## Y2ScIn3N6 in C2, +0.8% uniaxial strain along [001]
DFT (PBEsol) results
atomic volume: 13.0 Å³/atom

## Na4Mn4PAs3 in P4mm, +0.8% biaxial strain in the (100) plane
SevenNet-l3i5 (machine-learned potential) results
atomic volume: 18.7 Å³/atom

## Nb7Fe6 in R-3m
PET-OMat-S (machine-learned potential) results
atomic volume: 14.8 Å³/atom

## TaSi4C5 in R3m
DFT (PBEsol) results
atomic volume: 11.1 Å³/atom

## YBi2O4Cl in P4/mmm, +1.5% axial strain in the [001] direction
DFT (PBEsol) results
atomic volume: 16.7 Å³/atom
experiment: unstrained YBi2O4Cl (P4/mmm): volume 16.46 Å³/atom (diffraction)

## CoCu in P63/mmc, +1.6% axial strain in the [1-100] direction
MACE-MPA-0 (machine-learned potential) results
atomic volume: 11.5 Å³/atom

## CuAu3 in Pm-3m
r2SCAN meta-GGA results
atomic volume: 16.1 Å³/atom
experiment: volume 17.07 Å³/atom (diffraction)

## LuFe4P12 in Im-3
PET-OMat-S (machine-learned potential) results
atomic volume: 13.8 Å³/atom

## anatase titanium(IV) oxide in I41/amd, +1% axial strain in the [110] direction
CHGNet 0.3.0 (machine-learned potential) results
atomic volume: 11.7 Å³/atom
experiment: unstrained TiO2 (I41/amd): volume 11.36 Å³/atom (diffraction)

## germanium(II) telluride (GeTe) in P63/mmc
optB88-vdW results
atomic volume: 29.0 Å³/atom
experiment: GeTe (Fm-3m): volume 27.27 Å³/atom (diffraction)

## Ba2Ni5Ge4 in C2/m, under biaxial strain of +0.8% in the (010) plane
DFT (PBEsol) results
atomic volume: 18.8 Å³/atom

## β-dilithium sulfate in P21/c, -1% axial strain in the [010] direction
DFT (PBE) results
atomic volume: 12.1 Å³/atom
experiment: unstrained Li2SO4 (P21/c): volume 11.70 Å³/atom (diffraction)

## ordered Sn0.5Ge0.5Se0.25S0.5Te0.25 in Pm, -1.6% axial strain in the [001] direction
rev-vdW-DF2 results
atomic volume: 25.7 Å³/atom

## ordered Si0.5Ge0.5 in P63/mmc
MACE-MPA-0 (machine-learned potential) results
atomic volume: 18.4 Å³/atom

## In3Li5O4 in C2/m
DFT (PBE) results
atomic volume: 14.2 Å³/atom

## strontium dialuminate (SrAl4O7) in C2/c
CHGNet 0.3.0 (machine-learned potential) results
atomic volume: 13.5 Å³/atom
experiment: volume 13.03 Å³/atom (diffraction)

## MnFe3 in P4/mmm
DFT (PBE) results
atomic volume: 11.2 Å³/atom

## K2CuAs in Cmcm, at 4.5 GPa
PET-MAD-S 1.6 (machine-learned potential) results
atomic volume: 24.0 Å³/atom

## HfWO4 in P21, under biaxial strain of +1.5% in the (001) plane
PET-MAD-S 1.6 (machine-learned potential) results
atomic volume: 11.1 Å³/atom

## ordered In0.375Ga0.625N in Pm, under biaxial strain of +1.5% in the (001) plane
PW91 results
atomic volume: 13.7 Å³/atom

## ordered Ge0.8Si0.2 in I-4m2
DFT (PBEsol) results
atomic volume: 22.2 Å³/atom

## B2 CoFe in Pm-3m, at 3 GPa
SevenNet-0 (machine-learned potential) results
atomic volume: 10.2 Å³/atom
experiment: CoFe (Pm-3m) at ambient pressure: volume 11.66 Å³/atom (diffraction)

## cubic zinc telluride
DFT (PBE) results
atomic volume: 29.5 Å³/atom
experiment: volume 28.08 Å³/atom (diffraction)

## cubic strontium dichloride
DFT (PBEsol) results
atomic volume: 27.6 Å³/atom
experiment: volume 28.23 Å³/atom (diffraction)

## Ta2V2GeSi7 in Imm2
PET-OMat-S (machine-learned potential) results
atomic volume: 14.2 Å³/atom

## SrSnNbTiO6 in F-43m, under biaxial strain of +1.5% in the (001) plane
PET-OMAD-S (machine-learned potential) results
atomic volume: 12.7 Å³/atom

## Ni2NBr in P3m1, at 5 GPa
revPBE results
atomic volume: 14.3 Å³/atom

## Mn3ZnF8 in P-42m, -2.4% axial strain in the [001] direction
DFT (PBEsol) results
atomic volume: 11.4 Å³/atom

## cubic gallium(III) antimonide, under biaxial strain of +0.8% in the (110) plane
DFT-LDA results
atomic volume: 28.1 Å³/atom

## Hf4ZnSi in I422, +2% axial strain in the [110] direction
DFT (PBE) results
atomic volume: 19.3 Å³/atom

## Cs2PbSnBr6 in P4/mmm, under biaxial strain of -2.4% in the (110) plane
DFT (PBE) results
atomic volume: 41.2 Å³/atom

## ordered Ge0.125Si0.875C in R3m
PET-OMAD-S (machine-learned potential) results
atomic volume: 10.5 Å³/atom